PET-OMAD-S+D3(BJ) (machine-learned potential) run on HfZrSnS6 in R3 (remark: without LO-TO splitting) finished: top optical phonon = 332 cm⁻¹
CHGNet 0.3.0 (machine-learned potential) run on Ruddlesden-Popper Ba2SnO4 in I4/mmm, +1.5% shear strain between [001] and [100] (remark: without LO-TO splitting) finished: top optical phonon = 510 cm⁻¹
PBEsol run on HfAuCuZn in F-43m (remark: without LO-TO splitting) finished: top optical phonon = 155 cm⁻¹
r2SCAN run on Zn3SSe2 in P31m (remark: without LO-TO splitting) finished: top optical phonon = 303 cm⁻¹
PBEsol run on CoInSb in F-43m (remark: without LO-TO splitting) finished: top optical phonon = 181 cm⁻¹
vdW-DF3-opt2 run on BN in Fmm2, +5.4% shear strain between [001] and [010] (remark: without LO-TO splitting) finished: top optical phonon = 1350 cm⁻¹ [measured: unstrained BN (hexagonal, P63/mmc): highest zone-centre phonon 1370 cm⁻¹ (Lorentz oscillator parameters from literature infrared data)]
HSE06 run on TaNiCu4 in F-43m (remark: without LO-TO splitting) finished: top optical phonon = 398 cm⁻¹
PET-OMAD-S (machine-learned potential) run on AlLa in Pm-3m (remark: without LO-TO splitting) finished: top optical phonon = 190 cm⁻¹
HSE03 run on BaNi in P63/mmc (remark: without LO-TO splitting) finished: top optical phonon = 213 cm⁻¹
HSE06 run on InAl3P3Bi in P3m1, under 3 GPa (remark: without LO-TO splitting) finished: top optical phonon = 471 cm⁻¹
PBEsol run on TaCr2N in Cmmm (remark: without LO-TO splitting) finished: top optical phonon = 661 cm⁻¹
PET-MAD-S 1.6 (machine-learned potential) run on W6PtAl in Pm-3 (remark: without LO-TO splitting) finished: top optical phonon = 334 cm⁻¹
r2SCAN run on Cs2LiBiCl6 in Fm-3m (remark: without LO-TO splitting) finished: top optical phonon = 274 cm⁻¹
PET-OMat-S (machine-learned potential) run on GaAlB2N4 in Amm2, -2.25% biaxial strain in (001), no Poisson relaxation (remark: without LO-TO splitting) finished: top optical phonon = 961 cm⁻¹
r2SCAN run on ordered Ga0.2Al0.8P in I-4, -1.6% biaxial strain parallel to (001) (remark: without LO-TO splitting) finished: top optical phonon = 453 cm⁻¹
HSE06 run on TiPd7 in Fm-3m (remark: without LO-TO splitting) finished: top optical phonon = 236 cm⁻¹
HSE06 run on V5Cu in Cmmm (remark: without LO-TO splitting) finished: top optical phonon = 282 cm⁻¹
PBEsol run on BaCa3Pd in I4mm (remark: without LO-TO splitting) finished: top optical phonon = 191 cm⁻¹
r2SCAN run on CsAu3Te2 in P-3m1 (remark: doubtful: it relaxed to a cell whose proportions differ from the given one's by over 8%; without LO-TO splitting) finished: top optical phonon = 196 cm⁻¹
PET-MAD-S 1.6+D3(BJ) (machine-learned potential) run on kawazulite (Bi2Te2Se), +1.8% [11-20]/[1-100] shear strain (remark: without LO-TO splitting) finished: top optical phonon = 151 cm⁻¹ [measured: Bi2Te2Se (R-3m): highest zone-centre phonon 155 cm⁻¹ (at 10 K, by Raman scattering, on a single crystal)]
r2SCAN run on SnCGeSi5 in Pmm2 (remark: without LO-TO splitting) finished: top optical phonon = 670 cm⁻¹
r2SCAN run on Rb2H2Te in C2/c, +1.6% biaxial strain in the (100) plane, other dimensions held (remark: without LO-TO splitting) finished: top optical phonon = 4294 cm⁻¹
r2SCAN run on V2SiO5 in I41/amd, uniaxially strained by -4.5% along [001] (remark: without LO-TO splitting) finished: top optical phonon = 982 cm⁻¹
PBEsol run on ordered AlP0.6As0.4 in Imm2, under 1 GPa (remark: without LO-TO splitting) finished: top optical phonon = 443 cm⁻¹
r2SCAN run on LaHg3Al in I4mm, +1% biaxial strain parallel to (001) (remark: without LO-TO splitting) finished: top optical phonon = 294 cm⁻¹
SG4 run on luzonite-type In0.25Ga0.75P (remark: without LO-TO splitting) finished: top optical phonon = 357 cm⁻¹
HSE06 run on Cu2HgPbS4 in I-42m, under 2 GPa (remark: without LO-TO splitting) finished: top optical phonon = 330 cm⁻¹
HSE06 run on Sr2Bi2O7 in Imma, -0.8% uniaxial strain along [001] (remark: without LO-TO splitting) finished: top optical phonon = 714 cm⁻¹
SevenNet-0 (machine-learned potential) run on V5Si in R-3m (remark: doubtful: the cells may differ in a second way, such as a distortion that only some of them made, so their differences needn't come from the stated change; without LO-TO splitting) finished: top optical phonon = 452 cm⁻¹
PET-OMat-S (machine-learned potential) run on Ti4MoWAl6 in C2/m, +1.6% uniaxial strain along [010] (remark: without LO-TO splitting) finished: top optical phonon = 349 cm⁻¹
HSE06+D3(BJ) run on In3GaSe3S in R3m, +4.5% [1-100]/[0001] shear strain (remark: without LO-TO splitting) finished: top optical phonon = 288 cm⁻¹
PBEsol run on Rb2KAlF6 in P-3m1 (remark: without LO-TO splitting) finished: top optical phonon = 578 cm⁻¹